First-principles data

Q: What does DFT (PBEsol) give for InScN2 (No. 160) (remark: without LO-TO splitting)?
A: The highest zone-center phonon frequency is 587 cm⁻¹.

Task: estimate the SevenNet-0 (machine-learned potential) result for CoFeF4 (No. 65) (remark: without LO-TO splitting).
Answer: highest zone-center phonon frequency 454 cm⁻¹

Task: estimate the PBE+D3(BJ) result for orthorhombic SiS2 (Ibam) (remark: without LO-TO splitting).
Answer: highest zone-center phonon frequency 612 cm⁻¹
Measurements on it find a highest zone-centre phonon of 630 cm⁻¹ (bulk chain structure of edge-sharing tetrahedra, Raman).

Task: estimate the PET-OMAD-S+D3(BJ) (machine-learned potential) result for CdHgCl4 (C2/m) (remark: without LO-TO splitting).
Answer: highest zone-center phonon frequency 230 cm⁻¹

Q: What does revPBE+SOC give for a sheet of MoSe2 (remark: without LO-TO splitting)?
A: The highest zone-center phonon frequency is 339 cm⁻¹.

Task: estimate the DFT (PBE) result for CsCl-type CsAu (+1.2% uniaxial strain along [001]) (remark: without LO-TO splitting).
Answer: highest zone-center phonon frequency 46 cm⁻¹

Q: What does DFT (PBE) give for HgGa2S4 (P-42m) (remark: without LO-TO splitting)?
A: The highest zone-center phonon frequency is 325 cm⁻¹.

Q: What does PET-MAD-S 1.6 (machine-learned potential) give for AgCu2Al (No. 216) (remark: without LO-TO splitting)?
A: The highest zone-center phonon frequency is 264 cm⁻¹.

Task: estimate the SevenNet-l3i5 (machine-learned potential) result for a sheet of SnSeTe (on the lattice of WSeTe) (remark: without LO-TO splitting).
Answer: highest zone-center phonon frequency 161 cm⁻¹

Task: estimate the PET-OMat-S (machine-learned potential) result for FeCo3Ni2 (No. 156) (remark: without LO-TO splitting).
Answer: highest zone-center phonon frequency 291 cm⁻¹

Task: estimate the DFT (PBEsol) result for InGaAs2 (No. 156) (remark: without LO-TO splitting).
Answer: highest zone-center phonon frequency 244 cm⁻¹

Task: estimate the PET-MAD-S 1.6 (machine-learned potential) result for BaPtSi3 (I4mm) (-1% uniaxial strain along [001]) (remark: without LO-TO splitting).
Answer: highest zone-center phonon frequency 343 cm⁻¹

Task: estimate the DFT (PBE) result for WNi (No. 123) (remark: without LO-TO splitting).
Answer: highest zone-center phonon frequency 217 cm⁻¹

Q: What does DFT (r2SCAN) give for ThOs2Si2 (No. 139) (+3% uniaxial strain along [001], other dimensions held) (remark: without LO-TO splitting)?
A: The highest zone-center phonon frequency is 386 cm⁻¹.

Task: estimate the CHGNet 0.3.0 (machine-learned potential) result for GeSi7 (No. 38) (+1% uniaxial strain along [001], other dimensions held) (remark: without LO-TO splitting).
Answer: highest zone-center phonon frequency 378 cm⁻¹

Task: estimate the MACE-MPA-0 (machine-learned potential) result for LaGa2 (P6/mmm) (on the lattice of LaCu2) (remark: without LO-TO splitting).
Answer: highest zone-center phonon frequency 248 cm⁻¹